- Tl3MnCl5 (P63/mcm): r2SCAN+U formation energy per atom -1.30 eV/atom
- MgSn3Br8 (R-3m): HSE06 hybrid DFT computed band gap 2.81 eV
- Rb2Na3(N3)5 (P-1): r2SCAN meta-GGA mass per unit volume 2.28 g/cm³, decomposition energy (negative if stable) 17 meV/atom, E_coh 3.96 eV/atom
- layered perovskite LiLaNb2O7 (I-4m2): r2SCAN meta-GGA computed band gap 2.06 eV
- TaMoOsP2 (P63mc): DFT (PBE) mass per unit volume 11.68 g/cm³, decomposition energy (negative if stable) 161 meV/atom, E_coh 6.46 eV/atom, electronic density of states at the Fermi level N(E_F) 0.33 per eV per atom
- FeCr2Se4 (C2/m): r2SCAN meta-GGA formation energy per atom -0.69 eV/atom
- SrNi5Ga3 (Cmcm): r2SCAN meta-GGA magnetization M 0.00 μ_B/atom
- Ag3BiS3 (R3c): r2SCAN meta-GGA cell volume per atom 22.8 Å³ per atom
- GeB4O8 (C2/c), compare: mixture: DFT-LDA LDA equilibrium volume 10.20 Å³ per atom, LDA formation energy -2.456 eV/atom
- NaW2O6 (P4/mmm): HSE06 hybrid DFT mass per unit volume 7.24 g/cm³
- EuIrCu (Imma): r2SCAN+U, with Eu²⁺ and U = 5 eV position of the lowest unoccupied 4f level (r2SCAN+U) 8.4 eV, energy position of the topmost occupied 4f state from r²SCAN+U -1.1 eV
- Tm3ScS6 (R-3): r2SCAN meta-GGA formation energy per atom -2.33 eV/atom
- Cs4Na2Tl2Pb7 (C2): r2SCAN meta-GGA formation energy per atom -0.29 eV/atom
- CaMgAu2 (Fm-3m): r2SCAN meta-GGA formation energy per atom -0.68 eV/atom
- ZnMnO2 (I-42d): r2SCAN+U largest local moment 4.01 Bohr magnetons, net magnetization 0.00 T, energy of the lowest non-ferromagnetic order relative to the ferromagnetic state -100 meV per magnetic atom
- RuSbO4 (I41md): r2SCAN meta-GGA energy of the lowest non-ferromagnetic order relative to the ferromagnetic state -13 meV per magnetic atom
- LaMg2Cu (Cmcm): r2SCAN meta-GGA magnetization M 0.00 μ_B/atom
- ThOsIn (Pnma): r2SCAN meta-GGA formation energy per atom -0.38 eV/atom
- Ge2SiO6 (Fdd2): DFT (PBE) mass per unit volume 3.07 g/cm³, decomposition energy (negative if stable) 9 meV/atom, E_coh 5.40 eV/atom
- BaCa2(O2)3 (P63/mcm): r2SCAN meta-GGA cell volume per atom 15.7 Å³ per atom
- BaCrSi2O6 (P4/mmm): r2SCAN+U magnetization M 0.00 μ_B/atom
- FeNbI6 (P-31m): r2SCAN+U mass per unit volume 4.79 g/cm³, decomposition energy (negative if stable) 29 meV/atom
- NbAu2 (P6/mmm): r2SCAN meta-GGA cell volume per atom 17.2 Å³ per atom; vs experiment: volume = 16.69 Å³/atom (diffraction)
- YMgTl (P-62m): DFT (PBE) mass per unit volume 6.82 g/cm³, decomposition energy (negative if stable) -103 meV/atom, E_coh 2.92 eV/atom, electronic density of states at the Fermi level N(E_F) 0.14 per eV per atom